Ta3S2 (I4/mmm)
functional: r2SCAN+rVV10
net magnetization: 0.0 μB/atom

Ca$_{11}$Al$_{14}$O$_{32}$ (No. 5)
functional: DD-r2SCANH
theoretical band-gap energy: 7.0 eV

Hf$_{36}$F (No. 156), spin-restricted
functional: r2SCAN meta-GGA
E$_{f}$: -0.1 eV atom⁻¹

Sr$_{3}$Lu$_{4}$O$_{9}$ (No. 155)
functional: r2SCAN meta-GGA
E$_{f}$: -3.5 eV atom⁻¹

barium chlorapatite (Ba$_{5}$(PO$_{4}$)$_{3}$Cl), (10$\bar{1}$1) surface
functional: r2SCAN meta-GGA
surface energy γ: 0.6 J/m2

pyrite-type MgSe$_{2}$
functional: r2SCAN+rVV10
minimum energy separation to the next conduction band for states near the CBM: 0.16 eV
smallest principal value of the conduction-band effective mass tensor: 0.77 m_e
effective electron mass m$_{n}$* in the direction of largest mass: 0.77 m_e
energy separation between the CBM and the opposite-spin conduction band edge: 0.00 eV
energy of the next band above the CBM at the same k-point, relative to the CBM: 0.30 eV
minimum splitting between the top two valence bands near the VBM: 0.00 eV

half-Heusler TiCoSb
functional: r2SCAN meta-GGA
E$_{f}$: -0.7 eV atom⁻¹

Ba5Co4MnO14 (P21), interstitial B
functional: r2SCAN+U
binding energy for single-B insertion: 5.55 eV
partial atomic volume of a single added B atom: 17.3 Å³
net cell magnetic moment change ΔM for one added B atom: -3 Bohr magnetons

La$_{2}$ZrN$_{3}$ (No. 164)
functional: r2SCAN meta-GGA
contribution of {0001} to the surface area of the equilibrium crystal shape (ECS): 0.0 %

TaSi (No. 71)
functional: r2SCAN meta-GGA
average volume per atom: 16 Å3/atom

Nb6PdGa (Pm-3)
functional: r2SCAN meta-GGA
remark: the magnetic order is undecided
net magnetization: 0.2 μB/atom

LaCuTeS (P21/c)
functional: r2SCANh
average volume per atom: 24 Å3/atom
observed: volume = 23.46 Å³/atom (153 K, diffraction)

inverse spinel MgFe$_{2}$O$_{4}$ (No. 74)
functional: r2SCAN+U+rVV10
E$_{f}$: -2.1 eV atom⁻¹
observed: MgFe2O4 (alloy, Fd-3m): formation enthalpy = -1441 kJ/mol, or -2.134 eV/atom (298.15 K, assessed experimental thermochemistry)

CsCl-type AuZn, compare: structure
functional: DFT-LDA
LDA equilibrium volume: 14.83 Å3/atom
E$_{f}$ (LDA): -0.227 eV atom⁻¹
observed: volume = 15.48 Å³/atom (diffraction), formation enthalpy = -46.1 kJ/mol (298 K)

Zr$_{3}$IrN (No. 63)
functional: HSE06 hybrid DFT
theoretical band-gap energy: 0.0 eV

CdBe$_{2}$Se$_{3}$ (No. 43)
functional: r2SCAN meta-GGA
ρ$_{calc}$: 4.96 g cm⁻³
energy above the lowest-energy combination of other phases: 51 meV/atom
E$_{coh}$ per atom: 3.54 eV atom⁻¹

CdSnSbAs (No. 9)
functional: r2SCAN+rVV10
bulk modulus: 51 GPa

Li$_{3}$AsO$_{4}$ (No. 31)
functional: r2SCAN meta-GGA
bulk modulus: 71 GPa

C14 YOs$_{2}$ (No. 194), (20$\bar{2}$3) surface
functional: r2SCAN+rVV10
surface energy γ: 2.7 J/m2

CaZrV2O8 (I-4)
functional: r2SCAN meta-GGA
net magnetization: 0.0 μB/atom

SrCu$_{3}$Ga$_{2}$ (No. 63), (100) surface
functional: r2SCAN meta-GGA
remark: on the SrCu side of (100), with the saddle 0.12 eV below the gas
dissociative adsorption barrier of gas-phase NH$_{3}$ (r2SCAN): 0.00 eV

Ga4TiO8 (C2/m)
functional: an optimally tuned hybrid (PBE-based, with a spin-orbit correction)
theoretical difference between the minimum direct gap and the fundamental gap with the optimally tuned hybrid functional: 0.02 eV

Cu2Al2Te3S (C2)
functional: HSE06 hybrid DFT
average volume per atom: 25 Å3/atom

Tm$_{3}$Ir$_{2}$Cd (No. 123), (110) surface, slab: large
functional: RPBE
adsorption energy of OH calculated with the RPBE functional: -1.35 eV
adsorption energy of OOH calculated with the RPBE functional: 2.18 eV
ΔE_OH* − ΔE_OOH* calculated with RPBE: -3.534 eV

NaTa$_{3}$O$_{8}$ (No. 14)
functional: r2SCAN meta-GGA
ρ$_{calc}$: 7.94 g cm⁻³
energy above the lowest-energy combination of other phases: 0 meV/atom
E$_{coh}$ per atom: 6.99 eV atom⁻¹

Li$_{8}$AgTa$_{7}$O$_{24}$ (No. 1)
functional: r2SCAN meta-GGA
average volume per atom: 10 Å3/atom

CdTi$_{3}$N$_{2}$ (No. 194)
functional: DFT-LDA
E$_{f}$: -1.5 eV atom⁻¹

Rb$_{2}$Mg$_{2}$S$_{3}$ (No. 12)
functional: r2SCAN meta-GGA
shear modulus: 15 GPa
Young's modulus: 38 GPa

BaCrF$_{5}$ (No. 19), (110) surface
functional: HSE06, as a correction to r2SCAN+rVV10
ionization energy I from DFT-HSE06: 8.42 eV
HSE06 electron affinity: 2.55 eV

SnHPO$_{3}$ (No. 14)
functional: r2SCAN+rVV10
net magnetization: 0.0 μB/atom

Li3LuCl6 (C2)
functional: r2SCAN meta-GGA
bulk modulus: 20 GPa

Cu2GeO3 (Cc), interstitial H
functional: the study of a defect (r2SCAN, against HSE06's band edges)
defect formation energy at mid-gap under the most favorable growth conditions: 1.08 eV